Task: estimate the r²SCAN0 result for cubic Fe<sub>2</sub>MnSi in Fm-3m, no. 225.
Answer: volume per atom 13 A^3/atom
As measured, Fe2MnSi (Fm-3m) has a volume of 10.92 Å³/atom (diffraction).

Q: What does revPBE+D3 give for B19 TiPt in Pmma?
A: The volume per atom is 15 A^3/atom.
Experiment gives TiPt (Pm-3m) a volume of 16.26 Å³/atom (diffraction).